First-principles data

In experiments on AuSn (P63/mmc), the volume is 22.35 Å³/atom (diffraction). Calculations on AuSn (P4/mmm) with DFT (r2SCAN) yield an average volume per atom of 21.8 Å^3/atom. Calculations on Ni3Ti4 (#191) with DFT (r2SCAN) yield an incompressibility of 166 GPa.